formula	space group	measured	method	min. optical phonon freq. at Γ (DFT-r2SCAN, neg. if imag.) [1/cm]	largest vibrational wavenumber at the Brillouin-zone centre (r2SCAN, LO shift omitted) [1/cm]	r2SCAN minimum phonon frequency ω_min over cell-doubling modes (< 0 if imaginary) [1/cm]	max. imag. phonon freq. (r2SCAN, listed as negative, 0 if none) [1/cm]	r²SCAN maximum phonon frequency ω_max [1/cm]
β-tridymite O2Si	P63/mmc	O2Si (rutile (stishovite), P42/mnm): highest zone-centre phonon 967 cm⁻¹ (Raman scattering)	r2SCAN, harmonic	-87	1265	-87	-87	1292